Simulation summary

Crystal & Symmetry & Case & lab value & Theory & Result \\
\hline
NaBa$_{2}$AsTe & P4/nmm & - & - & r²SCAN+rVV10 & computed direct gap E$_{g}$^dir 0.70 eV \\
Li$_{2}$CaSiO$_{4}$ & I$\bar{4}$2m & - & - & DD-r²SCANH & computed band gap 9.27 eV \\
Na$_{3}$Mn$_{2}$Si$_{2}$O$_{8}$ & P1 & - & - & GGA-PBE & average volume per atom 13.9 Å³ per atom \\
HgI$_{2}$ & Pa$\bar{3}$ & - & HgI2 (P42/nmc): volume 39.46 Å³/atom (diffraction) & vdW-DF3-opt2 & average volume per atom 42.9 Å³ per atom \\
KMnCrF$_{6}$ & F$\bar{4}$3m & - & - & GGA-PBE & energy gain of the FM state over the most stable alternative spin configuration 13 meV per magnetic atom \\
MgPuO$_{2}$(OH)$_{4}$·2H$_{2}$O & P1 & - & - & r²SCAN+rVV10 & average volume per atom 8.2 Å³ per atom \\
NiAs-type VP & - & spin-paired calculation & VP (P63/mmc): formation enthalpy -255.2 kJ/mol (298 K, relative to red phosphorus) & r2SCAN meta-GGA & ΔE$_{f}$ -0.89 eV atom⁻¹ \\
Ti3Co5Ga3 & P3m1 & - & - & GGA-PBE & ΔE$_{f}$ -0.51 eV atom⁻¹ \\
Cs3Y2Sb3 & Pmmn & - & - & r2SCAN meta-GGA & average volume per atom 45.0 Å³ per atom \\
K$_{3}$LiSb$_{4}$O$_{12}$ & R3 & - & - & r2SCAN meta-GGA & ρ$_{calc}$ 4.35 g cm⁻³ \\
Lu$_{2}$Mg$_{2}$Co$_{15}$ & R$\bar{3}$m & - & - & r2SCAN meta-GGA & ρ$_{calc}$ 8.70 g cm⁻³; energy above the lowest-energy combination of other phases 48 meV atom⁻¹; energy of cohesion 4.40 eV atom⁻¹; DOS(E$_{F}$) 0.70 per eV per atom \\
Mn$_{3}$(BO$_{3}$)$_{2}$ & R$\bar{3}$ & - & - & r²SCAN+U & net magnetization 0.00 Bohr magnetons per atom \\
MgCuP & Pnma & - & - & r2SCAN meta-GGA & ρ$_{calc}$ 4.48 g cm⁻³; energy above the lowest-energy combination of other phases -13 meV atom⁻¹; energy of cohesion 3.51 eV atom⁻¹ \\
Cs2TlCuF6 & Fm-3m & - & - & GGA-PBE & computed direct gap E$_{g}$^dir 0.18 eV \\
double perovskite Ba$_{2}$ScNbO$_{6}$ & - & - & - & HSE06 hybrid DFT & computed band gap 4.23 eV \\
Co$_{2}$V$_{2}$O$_{7}$ & Fdd2 & - & - & r²SCAN+U & computed band gap 2.33 eV \\
SrCa$_{5}$Sn$_{3}$ & P3m1 & - & - & HSE06 hybrid DFT & computed direct gap E$_{g}$^dir 0.95 eV \\
HfNS & P$\bar{3}$m1 & - & - & r2SCAN meta-GGA & net magnetization 0.00 Bohr magnetons per atom \\
Ba$_{5}$Ca & P6$_{3}$/mmc & - & - & r2SCAN meta-GGA & ΔE$_{f}$ 0.00 eV atom⁻¹ \\
Mn$_{4}$Ir$_{4}$P & P4/nmm & - & - & r2SCAN meta-GGA & ΔE$_{f}$ -0.45 eV atom⁻¹ \\
TiCo$_{4}$P$_{2}$ & P4$_{2}$/mnm & - & - & GGA-PBEsol & average volume per atom 11.1 Å³ per atom \\
antiperovskite Fe3RhN & Pm-3m & - & - & GGA-PBE & ΔE$_{f}$ -0.07 eV atom⁻¹ \\
MgNi$_{3}$B$_{2}$ & P6$_{2}$22 & - & - & GGA-PBE & compression modulus 194 GPa \\
BiAu$_{3}$I$_{6}$ & R3 & - & - & r²SCAN+rVV10 & average volume per atom 36.9 Å³ per atom \\
Lu2Si2O7 & C2/m & - & linear thermal expansion coefficient 5.4 10⁻⁶/K (polycrystal, 295 to 1523 K, dilatometry up to 1250 °C) & r²SCAN, fully quasi-harmonic & orientationally averaged coefficient of linear thermal expansion α$_{L}$ at 300 K from fully quasiharmonic r²SCAN calculations 2.1 10⁻⁶/K \\
CaCoRu$_{2}$B$_{2}$ & Cmmm & - & - & GGA-PBE & computed band gap 0.00 eV \\
antiperovskite Co$_{3}$ZnC & - & - & - & r2SCAN meta-GGA & saturation magnetization 0.00 T; energy gain of the FM state over the most stable alternative spin configuration -10.2 meV per magnetic atom \\
La$_{2}$MoO$_{6}$ & Ccce & - & La2MoO6 (I-42m): band gap 3.65 eV (powder, absorption edge from reflection spectrum) & HSE06 hybrid DFT & computed direct gap E$_{g}$^dir 4.12 eV \\
AlCrO$_{3}$ & R3c & double counting: following, kelvin: 600 & - & PBEsol+DMFT at 600 K & magnetic-ion contribution to the states at the poorer edge of the DMFT gap (0 if there is no gap or a wide band sets it) 83 %; average long-lived magnetic moment of the Cr atoms from DMFT 2.9 μB \\
TaMnSi & P$\bar{6}$2m & spin-paired calculation & - & GGA-PBE & average volume per atom 13.7 Å³ per atom \\
KSc$_{2}$SbSe$_{2}$ & P$\bar{3}$m1 & - & - & r2SCAN meta-GGA & ρ$_{calc}$ 4.33 g cm⁻³; energy of cohesion 4.37 eV atom⁻¹ \\
Rb$_{2}$Ni$_{3}$Se$_{4}$ & P6$_{3}$/mmc & - & - & GGA-PBE & ΔE$_{f}$ -0.64 eV atom⁻¹ \\